First-principles data

Q: What does HSE06 give for HfTaSb2 [#4]?
A: The calculated energy gap is 0.0 eV.

Task: estimate the r2SCAN result for a substitutional nickel impurity at the copper site (Ni_Cu) (site 2 of 2) in Cu3Zn [#139] (1 of 24 replaced).
Answer: energy of substitution -0.1 eV

Experiment gives bulk LaBr3 (P63/m) an optical gap of 5.4 eV (10 K, synchrotron luminescence excitation spectra).
Q: What does sX-LDA give for a (0001) slab of hexagonal lanthanum bromide [#176] (film thickness 20.0 Å)?
A: The calculated direct band gap is 4.273 eV.

Task: estimate the BEEF-vdW result for a neutral Pt vacancy (site 1 of 4) in MoPt9Cu2 [P4/mmm] (48-atom cell).
Answer: electronic density of states near the Fermi level (within about 0.4 eV) 0.985 states/eV per atom

Task: estimate the SevenNet-l3i5 (machine-learned potential) result for neutral oxygen at an interstitial site (O_i) in InSeS [#14] (supercell size: 24 atoms, reference: pure elements).
Answer: formation enthalpy -0.9 eV

Task: estimate the HSE06 result for a substitutional copper impurity at the platinum site (Cu_Pt) (next to 2 Ga, 8 Pt and 2 Y) in YPt6Ga [#123] (1 of 24 replaced).
Answer: energy of substitution 0.3 eV

Q: What does PBEsol give for T′-La2CuO4 [I4/mmm]?
A: The electronic density of states near the Fermi level (within about 0.4 eV) is 0.279 states/eV per atom.

Q: What does PBEsol give for Fr3As [#194]?
A: The volume is 49 Å^3/atom.

Q: What does MS-PBEl give for the (100) surface of VMo4 [C2/m] (12.6 Å film) (remark: doubtful: it includes the strain energy of another functional's geometry)?
A: The surface energy is 3.1 J/m^2.

Task: estimate the MACE-MPA-0 (machine-learned potential) result for a (11-20) slab of Zr2NiP2 [#194] (film thickness 5.6 Å).
Answer: surface energy 1.8 J/m^2

Task: estimate the HSE06 result for Al5NAs4 [#8].
Answer: calculated energy gap 1.3 eV

Q: What does r2SCAN give for Co6HfZrTiSi6 [Fmm2]?
A: The mean bond length at the Ti site for 16-fold coordination is 2.926 Å.

Q: What does HSE06 give for a film, in (100) orientation, of WIr3 (film thickness ca. 9 Å, {0001} surface in the underlying hexagonal setting)?
A: The electronic density of states near the Fermi level (within about 0.2 eV) is 0.473 states/eV per atom.

Task: estimate the r2SCAN+rVV10 result for Ag substituting for Au in LaAu2ZnGa [I-4m2] (1 in 10) (remark: doubtful: it includes the strain energy of another functional's geometry).
Answer: energy of substitution 0.9 eV

Q: What does PET-OMat-S (machine-learned potential) give for Al substituting for Co (next to 8 Co, 2 Mo and 2 Ti) in TiMoCo6 [P4/mmm] (1 in 24)?
A: The energy of substitution is -0.5 eV.

Experimentally, WO3 (P21/c) has a formation enthalpy of -201.45 kcal/mol (298 K, yellow form).
Q: What does vdW-DF2 give for h-tungsten trioxide [#191] (remark: doubtful: it includes the strain energy of another functional's geometry)?
A: The formation enthalpy is -2.4 eV per atom.

Q: What does PET-MAD-S 1.6 (machine-learned potential) give for a (001) slab of Ca2NbN3 [#15] (film thickness 10.5 Å)?
A: The surface energy is 1.6 J/m^2.

Q: What does WC give for a (100) slab of Hg5S3Se2 [#5] (film thickness 18.9 Å)?
A: The EA is 5.3 eV.

Task: estimate the HSE06+D3(BJ) result for a two-dimensional crystal of AsP3 [#6] (4-layer slab) (remark: doubtful).
Answer: work function Φ 4.1 eV

Task: estimate the r2SCAN result for a (100) slab of Fe7Ir [#139] (film thickness 6.0 Å).
Answer: calculated energy gap 0.0 eV

Q: What does PBEsol give for a substitutional iron impurity at the nickel site (Fe_Ni) (8-fold site) in YbNi5 [#191] (1 of 30 replaced) (remark: doubtful)?
A: The electronic density of states near the Fermi level (within about 0.4 eV) is 2.746 states/eV per atom and the total magnetic moment per cell is 15.96 μB.

In experiments on undoped PbSe0.5Te0.5 (alloy, Fm-3m), the band gap is 0.3 eV (300 K, optical gap).
Q: What does TPSSh give for a neutral tellurium self-interstitial (Te_i) in Pb2SeTe [#25] (32-atom simulation cell)?
A: The calculated largest gap near EF is 0.755 eV and the calculated occupied-unoccupied gap is 0.755 eV.

Task: estimate the PBEsol result for neutral aluminum on the arsenic site (Al_As) in Ga3AlAs2Sb2 [#35] (supercell size: 32 atoms, reference: pure elements).
Answer: formation enthalpy 2.1 eV

Q: What does PBEsol give for neutral palladium on the tin site (Pd_Sn) in Pd8InSn2 [#71] (supercell size: 33 atoms, reference: pure elements)?
A: The formation enthalpy is 2.5 eV.

Task: estimate the r2SCAN+rVV10 result for MgYSn2 [#139].
Answer: electronic density of states near the Fermi level (within about 0.4 eV) 0.446 states/eV per atom

Measurements on undoped LiBr (rock salt, Fm-3m) find a band gap of 7.6 eV (mostly low-temperature values).
Q: What does TM give for a substitutional selenium impurity at the bromine site (Se_Br) in lithium bromide [#216] (1 of 27 replaced)?
A: The calculated largest gap near EF is 4.021 eV and the calculated occupied-unoccupied gap is 0.000 eV.

Task: estimate the HSE06 result for LiBaInCl6 [#149].
Answer: cell length a 6.656 Å, c-axis lattice parameter 6.651 Å, density ρ 3.070 g/cm3, mean distance to the closest neighbouring atom 2.598 Å and smallest interatomic separation 2.530 Å

Task: estimate the DD-RSH-CAM result for Cd substituting for In in InAsS4 [I-4] (1 in 5) (remark: doubtful: the cells may be in different spin or electronic states, so their differences needn't come from the stated change).
Answer: calculated largest gap near EF 3.075 eV, calculated occupied-unoccupied gap 0.000 eV, total magnetic moment per cell 0.250 μB and maximum spin magnetic moment on a single atom 0.033 μB

Q: What does r2SCAN give for LaNi4Si [#65]?
A: The cell length a is 5.213 Å, the lattice parameter b is 8.231 Å and the c-axis lattice parameter is 3.953 Å.

Task: estimate the PBEsol result for the (001) surface of RbSbO2 [C2/c] (9.3 Å film).
Answer: ionization energy 4.4 eV

Q: What does HSE06 give for ScHfRuCo [P4mm]?
A: The calculated energy gap is 0.0 eV.

Q: What does PBEsol give for a (100) slab of Ir8Pd [#139] (film thickness 8.1 Å)?
A: The electronic density of states near the Fermi level (within about 0.2 eV) is 1.244 states/eV per atom.